DFT results

Task: estimate the DFT (r2SCAN) result for Al1 B3 N1 Sb3 (#160) (remark: without LO-TO splitting).
Answer: maximum zone-center phonon frequency (no LO-TO splitting) 828 cm-1

Q: What does DFT (r2SCAN) give for Au2 Ca1 Ga2 Sr1 (#164) (uniaxial ε_[11̄00] = +1.5%, ε_⊥ = 0) (remark: without LO-TO splitting)?
A: The maximum zone-center phonon frequency (no LO-TO splitting) is 203 cm-1.

Q: What does DFT-PBEsol give for P1 Pd2 (#225) (in the Cu₂P lattice) (remark: without LO-TO splitting)?
A: The maximum zone-center phonon frequency (no LO-TO splitting) is 372 cm-1.

Task: estimate the r²SCAN+rVV10 result for Mo2 S1 Se2 Te1 (#156) (remark: without LO-TO splitting).
Answer: maximum zone-center phonon frequency (no LO-TO splitting) 365 cm-1

Task: estimate the MACE-MPA-0 (machine-learned potential) result for Pt2 Sc1 Zn1 (#139) (-1.5% axial strain in the [100] direction) (remark: without LO-TO splitting).
Answer: maximum zone-center phonon frequency (no LO-TO splitting) 251 cm-1

Task: estimate the DFT-PBEsol result for LaRu2Si2B (P4/mmm) (remark: without LO-TO splitting).
Answer: maximum zone-center phonon frequency (no LO-TO splitting) 585 cm-1

Task: estimate the PET-OMat-S (machine-learned potential) result for Mg1 Na1 Sb1 (#216) (remark: without LO-TO splitting).
Answer: maximum zone-center phonon frequency (no LO-TO splitting) 193 cm-1

Q: What does DFT (r2SCAN) give for Mg4 S3 Se2 Sn1 (#44) (remark: without LO-TO splitting)?
A: The maximum zone-center phonon frequency (no LO-TO splitting) is 327 cm-1.

Task: estimate the MACE-MPA-0 (machine-learned potential) result for Cd3 S4 Se2 Zn3 (#156) (remark: without LO-TO splitting).
Answer: maximum zone-center phonon frequency (no LO-TO splitting) 300 cm-1

Task: estimate the Stillinger-Weber (force field) result for ordered Cd₀.₈Hg₀.₂Te (#160) (8 GPa) (remark: without LO-TO splitting).
Answer: maximum zone-center phonon frequency (no LO-TO splitting) 232 cm-1

Q: What does DFT-PBEsol give for orthorhombic LaTaO₄ (biaxial ε_∥ = -1.2%, (010) plane) (remark: without LO-TO splitting)?
A: The maximum zone-center phonon frequency (no LO-TO splitting) is 823 cm-1.
In the lab, unstrained LaTaO4 (P21/c) shows a highest zone-centre phonon of 832 cm⁻¹ (polycrystal, 97.5% dense, infrared reflectivity fit).

Task: estimate the DFT-PBEsol result for C1 N1 Nb1 Ta1 (#25) (remark: without LO-TO splitting).
Answer: maximum zone-center phonon frequency (no LO-TO splitting) 633 cm-1

Q: What does DFT-PBEsol give for Cd2 Se3 Zn1 (#156) (-3% axial strain in the [0001] direction) (remark: without LO-TO splitting)?
A: The maximum zone-center phonon frequency (no LO-TO splitting) is 233 cm-1.

Q: What does DFT (LDA) give for Br2 Cl1 Y1 (#12) (biaxial ε_∥ = +0.75%, (001) plane) (remark: without LO-TO splitting)?
A: The maximum zone-center phonon frequency (no LO-TO splitting) is 265 cm-1.

Task: estimate the DFT (r2SCAN) result for Y2Ag2Se3S (Cm) (at 4 GPa) (remark: without LO-TO splitting).
Answer: maximum zone-center phonon frequency (no LO-TO splitting) 295 cm-1

Q: What does DFT (r2SCAN) give for Ag2 O2 Zn1 (#72) (remark: without LO-TO splitting)?
A: The maximum zone-center phonon frequency (no LO-TO splitting) is 625 cm-1.

Task: estimate the DFT-PBEsol result for As6 C6 Mn2 Os1 (#162) (remark: without LO-TO splitting).
Answer: maximum zone-center phonon frequency (no LO-TO splitting) 1088 cm-1

Q: What does DFT (r2SCAN) give for Fe2 Mn1 N1 Zn1 (#123) (biaxial ε_∥ = -1%, (110) plane) (remark: without LO-TO splitting)?
A: The maximum zone-center phonon frequency (no LO-TO splitting) is 727 cm-1.

Task: estimate the DFT-PBEsol result for Cu1 Ge1 P2 (#122) (remark: without LO-TO splitting).
Answer: maximum zone-center phonon frequency (no LO-TO splitting) 357 cm-1

Task: estimate the r²SCAN+rVV10 result for Pb1 S2 Zn1 (#31) (2 GPa) (remark: without LO-TO splitting).
Answer: maximum zone-center phonon frequency (no LO-TO splitting) 358 cm-1

Q: What does DFT-PBEsol give for Ga2 Mg1 O6 Si1 (#87) (remark: without LO-TO splitting)?
A: The maximum zone-center phonon frequency (no LO-TO splitting) is 1192 cm-1.

Task: estimate the PET-OMAD-S (machine-learned potential) result for Al1 In3 P2 Sb2 (#35) (remark: without LO-TO splitting).
Answer: maximum zone-center phonon frequency (no LO-TO splitting) 366 cm-1

Task: estimate the DFT-PBEsol result for Ru2 W1 Zn1 (#225) (2.5 GPa) (remark: without LO-TO splitting).
Answer: maximum zone-center phonon frequency (no LO-TO splitting) 250 cm-1

Task: estimate the hybrid DFT (HSE06) result for Al1 F6 Sb1 (#148) (in the IrAlF₆ lattice) (remark: without LO-TO splitting).
Answer: maximum zone-center phonon frequency (no LO-TO splitting) 616 cm-1